Calculated properties

* TaNbGe (space group Fmmm), -1% uniaxial strain along [001]: SevenNet-0 (machine-learned potential) lowest q = 0 optical phonon frequency ν_opt (minus sign if imaginary) 62.39 cm^-1
* HgCdSe2 (space group P3m1): DFT-PBEsol lowest q = 0 optical phonon frequency ν_opt (minus sign if imaginary) 20.41 cm^-1
* Nb₃Ru (space group Fm3̄m, #225), at 10 GPa: HISS lowest q = 0 optical phonon frequency ν_opt (minus sign if imaginary) 220.7 cm^-1
* Cd₂InAl₃O₈ (space group R3̄m, #166): DFT-r2SCAN lowest q = 0 optical phonon frequency ν_opt (minus sign if imaginary) 131.7 cm^-1, directionally averaged lattice thermal conductivity κL at room temperature 13.19 W m-1 K-1, in-plane (⊥ c) lattice thermal conductivity at room temperature 11.41 W m-1 K-1, c-axis lattice thermal conductivity at room temperature 16.74 W m-1 K-1, directionally averaged lattice thermal conductivity at room temperature without isotope scattering 13.42 W m-1 K-1
* In₃Al₃NP₅ (space group P3m1, #156), at 1.5 GPa: DFT-r2SCAN lowest q = 0 optical phonon frequency ν_opt (minus sign if imaginary) 39.10 cm^-1
* Sr₂CAs₂ClBr (space group Cm, #8): DFT-PBEsol lowest q = 0 optical phonon frequency ν_opt (minus sign if imaginary) 31.99 cm^-1
* NaAgZnSiTe₄ (space group I4̄, #82): DFT-r2SCAN lowest q = 0 optical phonon frequency ν_opt (minus sign if imaginary) 24.16 cm^-1
* NaAgAlF₆ (space group C2, #5): SevenNet-l3i5 (machine-learned potential) (remark: doubtful) lowest q = 0 optical phonon frequency ν_opt (minus sign if imaginary) 72.60 cm^-1
* InAl₂ (space group R3̄m, #166): DFT-PBEsol lowest q = 0 optical phonon frequency ν_opt (minus sign if imaginary) 157.5 cm^-1
* NiAg₂Cu₃ (space group P2/m, #10): DFT-PBEsol lowest q = 0 optical phonon frequency ν_opt (minus sign if imaginary) 61.10 cm^-1
* Sn₃Si₇ (space group I4̄m2, #119), uniaxial strain ∥ [110]: -1.5%: DFT-r2SCAN lowest q = 0 optical phonon frequency ν_opt (minus sign if imaginary) 37.42 cm^-1
* Hg₃ZnSe₂Te₂ (space group R3m, #160): Stillinger-Weber (force field) lowest q = 0 optical phonon frequency ν_opt (minus sign if imaginary) 29.27 cm^-1
* W₃MoS₅Se₃ (space group P3m1, #156), uniaxial strain ∥ [112̄0]: +0.8%: r2SCAN+D3(BJ) lowest q = 0 optical phonon frequency ν_opt (minus sign if imaginary) 16.43 cm^-1
* NbAu4 (space group I4/m), -2.4% uniaxial strain along [001], other dimensions held: DFT-PBEsol lowest q = 0 optical phonon frequency ν_opt (minus sign if imaginary) 87.27 cm^-1
* AuBiOTe (space group Cmme), at 3 GPa: PET-MAD-S 1.6 (machine-learned potential) lowest q = 0 optical phonon frequency ν_opt (minus sign if imaginary) 23.97 cm^-1
* Al₃As₂Bi (space group Imm2, #44), constrained to the Al₃As₂Sb lattice: DFT-PBEsol lowest q = 0 optical phonon frequency ν_opt (minus sign if imaginary) 49.13 cm^-1
* BaCaIn₂N₂ (space group Imma, #74): PET-OMAD-S (machine-learned potential) lowest q = 0 optical phonon frequency ν_opt (minus sign if imaginary) -154.5 cm^-1
* BaIn₂O₂ (space group I4₁/amd, #141), constrained to the BaAu₂O₂ lattice: DFT-PBEsol lowest q = 0 optical phonon frequency ν_opt (minus sign if imaginary) -312.1 cm^-1
* Ca₄CoCuAg₂N₂ (space group I4/mmm, #139), constrained to the Sr₄CoCuAg₂N₂ lattice: DFT-r2SCAN lowest q = 0 optical phonon frequency ν_opt (minus sign if imaginary) 20.42 cm^-1
* KGeO₆I (space group P312, #149): DFT-PBEsol lowest q = 0 optical phonon frequency ν_opt (minus sign if imaginary) 105.7 cm^-1, average electronic part of the relative permittivity 3.116, orientationally averaged refractive index in the long-wavelength limit 1.765, Δn (ne − no) -0.294
* B₇NP₆ (space group I4̄m2, #119): DFT-r2SCAN lowest q = 0 optical phonon frequency ν_opt (minus sign if imaginary) -122.4 cm^-1
* K₂SCl₆ (space group Fm3̄m, #225): DFT-PBEsol lowest q = 0 optical phonon frequency ν_opt (minus sign if imaginary) 12.03 cm^-1, average electronic part of the relative permittivity 3.877, orientationally averaged refractive index in the long-wavelength limit 1.969, Δn (ne − no) 0.000
* Y6Ge3Se2S (space group C2/m), +1.5% biaxial strain in the (001) plane: DFT-r2SCAN lowest q = 0 optical phonon frequency ν_opt (minus sign if imaginary) 104.3 cm^-1
* Ca₂LaTaO₆ (space group C2/m, #12): SevenNet-0 (machine-learned potential) lowest q = 0 optical phonon frequency ν_opt (minus sign if imaginary) 48.65 cm^-1
* Hg₃ZnS₃Te (space group Pm, #6): DFT-PBEsol lowest q = 0 optical phonon frequency ν_opt (minus sign if imaginary) 24.40 cm^-1
* Ga₂AlBi₃ (space group Pmm2, #25): PET-OMAD-S (machine-learned potential) (remark: metallic, and in good metals electrons carry most of the heat; the lattice part leaves out scattering by electrons, so may be too high) lowest q = 0 optical phonon frequency ν_opt (minus sign if imaginary) 25.77 cm^-1, directionally averaged lattice thermal conductivity κL at room temperature 8.458 W m-1 K-1, directionally averaged lattice thermal conductivity at room temperature without isotope scattering 8.480 W m-1 K-1
* Ba₃Sn₂O₇ (space group Cmmm, #65), (001) plane strained biaxially by +2%: DFT-PBEsol lowest q = 0 optical phonon frequency ν_opt (minus sign if imaginary) 30.27 cm^-1, average electronic part of the relative permittivity 4.492, orientationally averaged refractive index in the long-wavelength limit 2.119
* B1 InAs, uniaxial strain ∥ [110]: -4.5%: DFT-r2SCAN lowest q = 0 optical phonon frequency ν_opt (minus sign if imaginary) 105.4 cm^-1
* Ba₄SeTe₃ (space group Pmmm, #47), (001) plane strained biaxially by -0.8%: DFT-r2SCAN lowest q = 0 optical phonon frequency ν_opt (minus sign if imaginary) 42.81 cm^-1, average electronic part of the relative permittivity 5.225, orientationally averaged refractive index in the long-wavelength limit 2.286
* MgAl2O4 (space group Cmcm): r2SCAN+D4 lowest q = 0 optical phonon frequency ν_opt (minus sign if imaginary) 119.2 cm^-1, average electronic part of the relative permittivity 3.082, orientationally averaged refractive index in the long-wavelength limit 1.756 [experiment: MgAl2O4 (Fd-3m): electronic permittivity 2.77 (300 K, infrared reflectance); MgAl2O4 (spinel, Fd-3m): refractive index 1.719 (at 589 nm, natural mineral)]
* Sc₃Pd₂Zn₃ (space group P6̄2m, #189): PET-OMAD-S (machine-learned potential) lowest q = 0 optical phonon frequency ν_opt (minus sign if imaginary) 82.90 cm^-1
* PdSn (space group P6₃/mmc, #194): DFT-HSE06 lowest q = 0 optical phonon frequency ν_opt (minus sign if imaginary) 105.4 cm^-1